{"compound": "cristobalite-like BPO₄", "system": "Ge_B, substitution level 1/5", "method": "vdW-DF-cx", "calculated largest gap near E_F [eV]": 3.584, "calculated energy gap between occupied and unoccupied states [eV]": 0.287}
{"compound": "SrTiO₃", "space_group": "P4/mmm", "system": "+1% biaxial strain in the (001) plane", "experimental value": "unstrained SrTiO3 (Pm-3m): band gap = 3.2 eV (bulk)", "method": "HSE03", "calculated largest gap near E_F [eV]": 2.924, "calculated energy gap between occupied and unoccupied states [eV]": 2.924}
{"compound": "stannite-type Cu₂CoSnS₄", "method": "HSE", "calculated largest gap near E_F [eV]": 1.106, "calculated energy gap between occupied and unoccupied states [eV]": 1.106, "maximum local spin moment [μ_B]": 2.344}
{"compound": "ordered MgS₀.₃₇₅Se₀.₆₂₅", "space_group": "R3m", "system": "As_S (site 3 of 3), 11.1% As doping", "method": "HSE", "calculated largest gap near E_F [eV]": 1.734, "calculated energy gap between occupied and unoccupied states [eV]": 1.458, "net μ_spin per cell [μ_B]": 1, "maximum local spin moment [μ_B]": 0.339}
{"compound": "ordered Cd₀.₂₅Zn₀.₇₅S", "space_group": "P3m1", "experimental value": "Cd0.25Zn0.75S (alloy, P63mc): band gap = 3.2 eV (film, optical absorption)", "method": "PBE0", "calculated largest gap near E_F [eV]": 3.530, "calculated energy gap between occupied and unoccupied states [eV]": 3.530}
{"compound": "Al6As3SbP2", "space_group": "Cm", "system": "neutral Al vacancy (site 1 of 4), 36-atom cell", "method": "HSE", "remark": "doubtful", "calculated largest gap near E_F [eV]": 0.731, "net μ_spin per cell [μ_B]": 0.000, "maximum local spin moment [μ_B]": 0.000}
{"compound": "MoS2", "system": "Re substituting for Mo in a sheet, 14.3% Re", "method": "GGA-PBE", "remark": "doubtful: the moment doesn't fit the electron count, so bands are partly filled on this k-mesh", "calculated largest gap near E_F [eV]": 1.694, "calculated energy gap between occupied and unoccupied states [eV]": 0.000}
{"compound": "PbCdSSe", "space_group": "R3m", "method": "HSE06@PBE", "calculated largest gap near E_F [eV]": 1.064, "calculated energy gap between occupied and unoccupied states [eV]": 1.064}